crystal & symmetry & system & theory & remark & result & experiment \\
\hline
monoclinic YCoW2O8 & Pc, No. 7 & - & r²SCAN+U & - & formation enthalpy -2.44 eV per atom & - \\
hexagonal MnAl3 & P-6m2, No. 187 & - & r²SCAN & - & V/N 14.9 Å3/atom & - \\
orthorhombic Ag2SnSeS2 (100) surface & Cmc21, No. 36 & - & r²SCAN+rVV10 & - & ionization energy 5.63 eV & - \\
trigonal SrCu2GeS4 & P3221, No. 154 & - & r²SCAN & no self-trapped carrier was found & hole self-trapping energy 0.00 eV & - \\
cubic LiGdCu4 & F-43m, No. 216 & - & r²SCAN & - & formation enthalpy -0.16 eV per atom & - \\
orthorhombic Bi2GeO5 & Cmc21, No. 36 & - & HSE06 & - & calculated smallest direct gap 3.91 eV & Bi2GeO5 (orthorhombic, Cmc21): optical gap = 3.35 eV (powder, nanostructure, from absorption edge near 370 nm, nanosheet microflowers, UV-vis diffuse reflectance) \\
orthorhombic ZrVW & Imma, No. 74 & nonmagnetic calculation & r²SCAN & - & density 10.34 g cm⁻³; cohesive energy per atom 6.18 eV per atom; Fermi-level density of states 1.23 per eV per atom & - \\
trigonal LaF3 & - & nonmagnetic calculation & r²SCAN & - & density 5.94 g cm⁻³; cohesive energy per atom 6.15 eV per atom & LaF3 (P-3c1): cohesive energy = 6.13 eV per atom (heats of formation); LaF3 (hexagonal, P-3c1): density = 5.9 g/cm³ (298 K) \\
langasite-type La3Zn3Ge2SbO14 & - & - & r²SCAN & - & elastic shear modulus 39 GPa; Young's modulus (Y) 105 GPa & - \\
rhombohedral Mn3WS6 & R3, No. 146 & - & r²SCAN & - & calculated smallest direct gap 0.27 eV & - \\
trigonal SrZrTeO6 & P312, No. 149 & - & HSE06 & - & calculated bandgap 4.65 eV & - \\
CdZr3N4 & I4/mmm & - & r²SCAN & - & density 7.42 g cm⁻³; ΔE vs. competing phases 221 meV/atom; cohesive energy per atom 6.02 eV per atom; Fermi-level density of states 0.26 per eV per atom & - \\
chalcopyrite CuBS2 & - & - & r²SCANh & - & calculated bandgap 2.60 eV & optical gap = 3.61 eV (at an unstated temperature, by diffuse reflectance, on a powder) \\
Nb3Ni2 & I4/mmm & - & r²SCAN & - & density 8.71 g cm⁻³; ΔE vs. competing phases 105 meV/atom; cohesive energy per atom 5.81 eV per atom; Fermi-level density of states 0.85 per eV per atom & - \\
pyroxene CaNiGe2O6 (11-1) surface & - & - & r²SCAN & - & surface energy per unit area 1.13 J m⁻² & - \\
cubic LiRh2Sb & Fm-3m, No. 225 & - & r²SCAN & - & formation enthalpy -0.62 eV per atom & - \\
monoclinic Hf4ZrC4 & Cm, No. 8 & - & r²SCAN & - & net magnetization 0.00 μ_B/atom & - \\
orthorhombic CdInBr3 & Pnma, No. 62 & - & r²SCAN+rVV10 & - & density 5.26 g cm⁻³; ΔE vs. competing phases -2 meV/atom; cohesive energy per atom 2.59 eV per atom & - \\
trigonal YCu2P2 & P-3m1, No. 164 & - & r²SCAN & - & B_0 111 GPa & - \\
Mg4Se3S & R3m & element: Se & r²SCAN, with a core hole & - & site-averaged selenium 3d5/2 XPS binding energy calculated with a core hole 52.62 eV; ΔE_B of Se 3d5/2 (max − min over sites) 0.08 eV & - \\
cubic In4GeS4 & Pa-3, No. 205 & Mn substituting for Ge & the study of a defect (r²SCAN, against HSE06's band edges) & - & formation energy of the defect with the Fermi level at mid-gap, under growth conditions that favour it 3.25 eV & - \\
rhombohedral ordered In0.5Ga0.5O & R-3m, No. 166 & - & r²SCAN+rVV10 & - & density 7.18 g cm⁻³; ΔE vs. competing phases 39 meV/atom; cohesive energy per atom 4.55 eV per atom; Fermi-level density of states 0.01 per eV per atom & - \\
cubic ScRu2Sb (331) surface & Fm-3m, No. 225 & - & r²SCAN+rVV10 & - & E_vac − E_F 3.86 eV & - \\
Li3BN2 & I41/amd & - & r²SCAN & - & hydrogenic donor binding energy 158.2 meV; donor Bohr radius 3.8 angstrom; effective static dielectric constant seen by a point charge 13.0 & - \\
monoclinic CuAsO4 & C2/c, No. 15 & - & r²SCAN & - & elastic shear modulus 23 GPa; Young's modulus (Y) 56 GPa & - \\
TaMo3Ga2C2 & P3m1 & - & r²SCAN & - & V/N 13.5 Å3/atom & - \\
Mo2C & P-31m & - & r²SCAN & - & elastic shear modulus 154 GPa; Young's modulus (Y) 398 GPa & Mo2C (Pbcn): shear modulus = 139 GPa (ultrasonic pulse-echo); Mo2C (β, hexagonal, P63/mmc): Young's modulus = 540 GPa \\
MnFe3Al4 & I4/mmm & - & r²SCAN & - & V/N 12.8 Å3/atom & - \\
Ba4In2Te2S5 & P4/mbm & (100) surface & HSE06, as a correction to r²SCAN+rVV10 & about 1.3 eV less on a face of like energy & HSE06 ionisation potential (IP) for the lowest-energy facet 5.35 eV; HSE06 electron affinity 2.45 eV & - \\
orthorhombic Cr2AlB2 (111) surface & Cmmm, No. 65 & - & r²SCAN & - & surface energy per unit area 2.40 J m⁻² & - \\
monoclinic SrCaLaBiO6 & Pc, No. 7 & vacant O site & r²SCAN, against HSE06's band edges & - & oxygen-vacancy donor ionization energy (E_C − E_D) 1.72 eV; ionization energy of the deepest defect level, measured from the nearer band edge 1.84 eV & - \\
monoclinic Mg2TeO5 & C2/c, No. 15 & - & HSE06 & - & calculated bandgap 4.48 eV & - \\